Calculated properties

1. W4Hf5 (P-3m1): DFT (PBEsol) energy of formation 0.11 eV/atom
2. A15 PtNb3, -3% biaxial strain in the (110) plane: r²SCAN+SOC volume 16.7 Å³/atom; vs experimental value: unstrained PtNb3 (Pm-3n): volume 17.13 Å³/atom (diffraction)
3. MgBaO2 (P4/nmm): hybrid DFT (HSE06) calculated band gap 4.23 eV
4. Cd2ZnTi5 (I4/mmm): PET-OMAD-S (machine-learned potential) lowest optical phonon at the zone centre (negative if imaginary) 96.42 cm⁻¹